crystal; space group; system; experimental value; functional; remark; result
Tl₂Ag₂SeS; P4mm; 1 + 1 superlattice; -; DFT (PBEsol); -; volume 23.3 Å³ per atom
KNaCu₂TeSe; P3m1; 1 + 1 superlattice; -; PET-OMAD-S (machine-learned potential); -; formation energy -0.54 eV per atom
SiGeS₄; P2₁; -; -; MS-PBEl; -; electron effective mass 1.20 electron masses
AgCu3Au3In; P-6m2; 1 + 1 superlattice; -; DFT (r2SCAN); -; volume 15.9 Å³ per atom
Mg₃Cd₃SeSTe₄; Cm; 2 + 2 superlattice; -; hybrid DFT (HSE06); -; "mean distance from S to its 4 nearest neighbours 2.545 Å; mean distance from Se to its 4 nearest neighbours 2.639 Å"
TaZrInGa; P4mm; -; -; DFT (PBEsol); -; volume 18.5 Å³ per atom
MgZnPN3; Cm; 2 + 2 superlattice; -; hybrid DFT (HSE06); -; computed band gap 4.44 eV
In₂Ga₂P₂AsSb; C2; 1 + 1 superlattice; -; hybrid DFT (HSE06); -; "mean distance from In to its 4 nearest neighbours 2.617 Å; mean distance from Ga to its 4 nearest neighbours 2.485 Å"
orthorhombic IrSi; -; -; formation enthalpy -134 kJ/mol (298 K); hybrid DFT (HSE06); -; formation energy -0.85 eV per atom
Ta2Si3; C2/m; -; -; DFT (r2SCAN); -; "density 9.899 g/cm³; mean distance to the nearest neighbour 2.578 Å; lattice constant a 8.952 Å; lattice constant b 3.540 Å; lattice constant c 6.310 Å; β of the conventional cell 131.5 °"
hexagonal V₂N; -; -; formation enthalpy -264.5 kJ/mol (298 K); DFT (r2SCAN); -; formation energy -1.09 eV per atom
ThSi2-type YSi2; I41/amd; -; -; DFT-LDA; doubtful: it includes the strain energy of another functional's geometry; formation energy -0.63 eV per atom
NiPtO₄; P3̄m1; 3 + 3 superlattice; -; r²SCAN+rVV10; -; "density 8.280 g/cm³; mean distance to the nearest neighbour 1.958 Å; lattice constant a 2.963 Å; lattice constant c 25.14 Å; mean distance from Ni to its 6 nearest neighbours 1.916 Å; mean distance from Pt to its 6 nearest neighbours 2.001 Å"
HP3-SiS₂; -; -; volume 21.34 Å³/atom (diffraction); DFT (r2SCAN); -; volume 22.3 Å³ per atom
CsBaSb; P6₃/mmc; -; -; vdW-DF-C09; -; electron effective mass 0.22 electron masses
CuNi; P3̄m1; 2 + 2 superlattice; -; vdW-DF; -; computed band gap 0.00 eV
VSe₂; R3m; -; -; optB88-vdW; -; "density of states within about 0.4 eV of the Fermi level 0.565 states/eV per atom; spin polarisation near the Fermi level -2.82 %; largest spin moment on one atom 0.856 μB"
PtSe2; Pa-3; -; -; TASK; -; density of states within about 0.4 eV of the Fermi level 0.581 states/eV per atom
Ni₄CuAgPb₂; P2₁/m; 2 + 2 superlattice; -; DFT (r2SCAN); -; "mean distance from Cu to its 12 nearest neighbours 2.726 Å; mean distance from Ag to its 12 nearest neighbours 2.835 Å"
WB₂; R3̄m; -; -; DFT (r2SCAN); -; density of states within about 0.4 eV of the Fermi level 0.267 states/eV per atom
BaSrCoGe; Pm; 1 + 1 superlattice; -; hybrid DFT (HSE06); -; density of states within about 0.4 eV of the Fermi level 0.828 states/eV per atom
BaHOBr; P6₃mc; -; -; DFT (PBEsol); doubtful: two programs disagree under PBEsol; hole mass (harmonic mean over directions) 2.947 m_e
Fe2ZnSi; P4/mmm; -; -; MS1; -; "density of states within about 0.4 eV of the Fermi level 0.783 states/eV per atom; spin polarisation near the Fermi level -54.57 %; largest spin moment on one atom 0.555 μB"
Sc₃ZnN; Pm3̄m; -; -; DFT (PBEsol); -; formation energy -1.04 eV per atom